Calculated properties

[DFT (PBEsol)] CsAu [Pm-3m, No. 221], at 4 GPa: lattice constant a = 3.942 Å, density = 8.943 g/cm³, mean distance to the nearest neighbour = 3.414 Å, shortest distance from Cs to its first shell of neighbours = 3.414 Å, longest distance from Cs to its first shell of neighbours = 3.414 Å, change in volume = -15.52 %; vs lab value: CsAu (CsCl type, Pm-3m) at ambient pressure: density = 7.065 g/cm³; CsAu (Pm-3m) at ambient pressure: a = 4.263 Å (X-ray diffraction)